Computed values

Fe$_7$Al in Fm-3m, #225 was studied in r2SCAN, where its ΔH$_f$ equals -0.02 eV/atom.

Within r2SCAN+rVV10, Li$_3$Pa$_2$PuTe$_6$ in C2/m, #12 is found to have a ΔH$_f$ of -1.14 eV/atom.

Zr$_6$Rh$_{16}$Si$_7$ in Fm-3m, #225 was studied in r2SCAN, where its Bader volume averaged over Zr sites equals 13.8 Å³, its Bader volume averaged over Rh sites equals 16.7 Å³ and its Bader volume averaged over Si sites equals 11.1 Å³.

Within r2SCAN+rVV10 shifted to the HSE06 gap, CsCuS6 in P-1 is found to have a computed onset–gap separation (E$_{onset}$ − E$_{gap}$) of 0.23 eV, a direct optical absorption onset E$_{onset}$ at 10 μm⁻¹ of 2.84 eV, an α at 589 nm (direct transitions only) of 1.1 per μm and a theoretical maximum power conversion efficiency of a 0.5 μm thick solar cell from direct absorption of 16.8 %.

Sr$_4$CdF$_{10}$ in I4/m, #87 was studied in r2SCAN shifted to the HSE06 gap, where its direct optical absorption onset E$_{onset}$ at 1 μm⁻¹ equals 7.86 eV, its computed onset–gap separation (E$_{onset}$ − E$_{gap}$) equals 0.33 eV, its direct optical absorption onset E$_{onset}$ at 10 μm⁻¹ equals 8.20 eV, its α at 589 nm (direct transitions only) equals 0.00 per μm and its theoretical maximum power conversion efficiency of a 0.5 μm thick solar cell from direct absorption equals 0.0 %.

NaSrI$_2$Br in P2$_1$/m, #11 was studied in r2SCAN shifted to the HSE06 gap + spin-orbit coupling, where its 589 nm refractive index along an indicatrix axis inclined at 33° to a equals 1.83, its b-axis refractive index at 589 nm equals 1.85 and its refractive index at 589 nm at 30° to the c axis equals 1.86.

Within r2SCAN+U, Th2S3-type Ti$_2$O$_3$ is found to have a K$_0$ of 209 GPa. Experiment gives it a bulk modulus of 258.3 GPa (powder, synchrotron X-ray diffraction under pressure).

Within r2SCAN, HfZr2Sn4Sb2 in C2 is found to have a ΔH$_f$ of -0.43 eV/atom.

Within r2SCAN, Mg$_5$NiCu$_4$ in P4/mmm, #123 is found to have a Ni atomic magnetic moment μ(Ni) of 0.31 μB.

Within HSE06, Rb$_3$(SeO$_4$)F in P-43m, #215 is found to have a computed energy gap of 6.02 eV.

C4H12N2O13Sr2 in P-1 was studied in r2SCAN+rVV10 shifted to the HSE06 gap, where its direct optical absorption onset E$_{onset}$ at 1 μm⁻¹ equals 5.35 eV, its computed onset–gap separation (E$_{onset}$ − E$_{gap}$) equals 0.38 eV, its direct optical absorption onset E$_{onset}$ at 10 μm⁻¹ equals 6.69 eV, its α at 589 nm (direct transitions only) equals 0.00 per μm and its theoretical maximum power conversion efficiency of a 0.5 μm thick solar cell from direct absorption equals 0.0 %.

Within r2SCAN+U, KBaUBr6 in P-31c is found to have a computed smallest valence-to-conduction band separation at the same k-point of 2.55 eV and a computed electronic band gap E$_g$ with SOC included of 2.30 eV.